Computed values

Q: What does hybrid DFT (HSE06) give for a two-dimensional (2D) nanosheet of GeSb<sub>2</sub>SeTe<sub>3</sub>?
A: The theoretical band gap is 1.0 eV.

Q: What does DFT (PBEsol) give for HfCSe4 (C2/m)?
A: The theoretical band gap is 0.0 eV.

Task: estimate the HSEsol result for CsGeI<sub>2</sub>Br (Pmmm).
Answer: theoretical band gap 2.1 eV

Q: What does DFT (r2SCAN) give for the Hf-Zn compound HfZn<sub>3</sub> (I4/mmm)?
A: The theoretical band gap is 0.0 eV.

Task: estimate the GW (G0W0 from PBEsol) result for Sc3InN4 (Cmmm).
Answer: theoretical band gap 1.8 eV

Q: What does revPBE give for MoNBr (Cmmm) (at 6 GPa)?
A: The theoretical band gap is 0.0 eV.

Q: What does revPBE give for wurtzite AlAs (P6<sub>3</sub>mc)?
A: The theoretical band gap is 1.8 eV.
Measurements on AlAs (F-43m) find a band gap of 2.17 eV (298 K).

Task: estimate the DFT (r2SCAN) result for the lithium yttrium telluride LiYTe<sub>2</sub> (R-3m).
Answer: theoretical band gap 1.2 eV

Task: estimate the GW (G0W0 from PBE) result for the sodium bismuth sulfide NaBiS<sub>2</sub> (R-3m) (at 4.5 GPa).
Answer: theoretical band gap 2.1 eV
When NaBiS2 (alloy, Fm-3m) is measured, the band gap is 1.4 eV (nanostructure, optical absorption).

Task: estimate the GLLB-SC result for a two-dimensional (2D) nanosheet of SnBiSbTe<sub>4</sub>.
Answer: theoretical band gap 1.2 eV

Task: estimate the PBE0@PBE result for the zinc gallium aluminum oxide Zn<sub>2</sub>Ga<sub>3</sub>AlO<sub>8</sub> (R-3m).
Answer: theoretical band gap 5.4 eV

Q: What does PBE+D3(BJ) give for CsLuS<sub>2</sub>O<sub>8</sub> (C2/m) (+1% biaxial strain in the (100) plane)?
A: The theoretical band gap is 5.5 eV.

Q: What does AM05 give for the chromium nitride CrN (P-6m2) (+1.2% biaxial strain in the (11-20) plane)?
A: The theoretical band gap is 0.0 eV.

Task: estimate the PBE0@PBE result for BiGaS3 (P21/m) (on the lattice of BiInS3).
Answer: theoretical band gap 2.3 eV

Q: What does HSE06@PBE give for SnSe2 (Ibam) (+1.5% uniaxial strain along [100], other dimensions held)?
A: The theoretical band gap is 2.2 eV.
In the lab, unstrained SnSe2 (1T layered hexagonal (trigonal), P-3m1) shows a band gap of 1.0 eV (optical absorption).

Q: What does SCAN give for the zirconium titanium sulfide Zr<sub>3</sub>TiS<sub>8</sub> (Pmm2)?
A: The theoretical band gap is 1.1 eV.